DFT results

Calculations on TiMo in Pm-3m with r²SCAN yield a DOS within ~0.2 eV of E_F of 1.728 states/eV per atom and a mean Fermi velocity ⟨v_F⟩ of 4.232 10⁵ m/s.
Calculations on tetragonal ordered Ge0.75Si0.25 in P-4m2 (sheared by +4.5% between the [100] and [001] axes) with PBE (remark: without LO-TO splitting) yield a highest Γ-point phonon frequency of 386 cm^-1.
With r²SCAN, we obtain for trigonal BaSr2Hf3O9 in P-3m1 an electron effective mass of 0.48 mₑ.
Calculations on cubic cesium tin triiodide in Pm-3m with PET-OMat-S (machine-learned potential) yield a V/N of 50.0 Å^3/atom. As measured, CsSnI3 (Pnma) has a volume of 43.59 Å³/atom (300 K, diffraction).